- Nb2Os (space group P-3m1): MACE-MPA-0 (machine-learned potential) (remark: without LO-TO splitting) top optical phonon 249 cm⁻¹
- Ag₂Sc₃In (space group P4/mmm, tetragonal): GGA-PBEsol bulk modulus 86 GPa
- Sn₂Al₃PtY₃ (space group P6̄2m, hexagonal), at the lattice parameters of Y₃CoAl₃Sn₂: MS2 density of states within about 0.2 eV of the Fermi level 0.475 states/eV per atom
- Cd₂PbSrO₂S₂ (space group P3m1, trigonal): LDA (remark: doubtful: it includes the strain energy of another functional's geometry) energy of formation -1.40 eV per atom
- TiSiO₄ (titanium orthosilicate) (space group Cmmm, orthorhombic): BLYP volume 9.7 Å³ per atom
- Al₂CuRu (space group Fm3̄m, cubic): GGA-PBEsol lowest optical phonon at the zone centre (negative if imaginary) 155.8 cm⁻¹, electron-phonon coupling constant λ 0.347, electrons' mean free path at 300 K 9.573 nm
- CuAg₂Mo₂ (space group I4mm, tetragonal), 8 GPa: PET-OMat-S (machine-learned potential) lowest optical phonon at the zone centre (negative if imaginary) 82.86 cm⁻¹
- Y₄Te₃S₄ (space group C2/m, monoclinic): r2SCAN+D3(BJ)-ATM (remark: doubtful: it includes the strain energy of another functional's geometry) energy of formation -2.06 eV per atom
- HfTiSb (space group I4/mmm, tetragonal): PET-MAD-S 1.6 (machine-learned potential) shear modulus (Hill average) 39.75 GPa, Young's modulus (Hill average) 104.6 GPa, elastic constant C11 120.2 GPa, elastic constant C12 75.44 GPa, elastic constant C13 65.89 GPa, elastic constant C33 221.6 GPa
- IrLuF₆ (space group R3̄, rhombohedral): r²SCAN elastic constant C33 58.72 GPa, elastic constant C44 36.29 GPa, Poisson's ratio (Hill average) 0.132, longitudinal speed of sound in a polycrystal 2.489 km/s, transverse speed of sound in a polycrystal 1.621 km/s, elastic Debye temperature 216.9 K
- Al₂BAs₃ (space group P3m1, trigonal), -0.5% axial strain in the [0001] direction: r²SCAN lowest optical phonon at the zone centre (negative if imaginary) 69.66 cm⁻¹, mean lattice thermal conductivity at 300 K 34.06 W/(m K), lattice thermal conductivity across the c axis at 300 K 36.00 W/(m K), lattice thermal conductivity along the c axis at 300 K 30.19 W/(m K), mean lattice thermal conductivity at 300 K with a single isotope of each element 34.24 W/(m K)
- PbSiGe₂ (space group Pmm2, orthorhombic): r²SCAN density 6.040 g/cm³, mean distance to the nearest neighbour 2.520 Å, lattice constant a 4.156 Å, lattice constant b 4.195 Å, lattice constant c 6.001 Å, mean distance from the Pb site to its 4 nearest neighbours 2.662 Å
- NaLiSO₄ (lithium sodium sulfate) (space group I4̄, tetragonal): r²SCAN volume 13.5 Å³ per atom [experimental value: NaLiSO4 (P31c): volume 11.83 Å³/atom (296 K, diffraction)]
- NiSi (nickel monosilicide) (space group Pmmn, orthorhombic): SCAN+rVV10 density of states within about 0.2 eV of the Fermi level 0.252 states/eV per atom, mean Fermi velocity 6.230 10⁵ m/s
- TiPtSi (space group F-43m), +2% biaxial strain in the (110) plane: r²SCAN volume 17.3 Å³ per atom
- Mg6CdO7 (space group I4/mmm): HSE calculated smallest direct gap 4.644 eV
- PbB₂GeO₆ (space group R3̄, rhombohedral): RPA@r2SCAN energy of formation -2.15 eV per atom
- Ga₃NiCu₂Zr₃ (space group P6̄2m, hexagonal): HSE calculated band gap 0.00 eV
- TaMoCN (space group Imm2): LDA+SOC density of states within about 0.2 eV of the Fermi level 0.083 states/eV per atom
- Pt₂Ru (space group Immm, orthorhombic): GGA-PBEsol density of states within about 0.2 eV of the Fermi level 1.519 states/eV per atom, mean Fermi velocity 3.587 10⁵ m/s
- ordered Mg₀.₂₅Hg₀.₅Zn₀.₂₅Se (space group R3m, rhombohedral), +2.4% strain along the [0001] axis, no transverse cell relaxation: rVV10 calculated band gap 0.00 eV
- FeLiCl₆ (space group P1̄, triclinic): optPBE-vdW largest spin moment on one atom 2.104 μB
- Sc2AgF8 (space group C2/m): r²SCAN volume 12.6 Å³ per atom
- Ca₂LiPSe (space group P4/mmm, tetragonal), under biaxial strain of -4.5% in the (001) plane: LDA calculated smallest direct gap 1.066 eV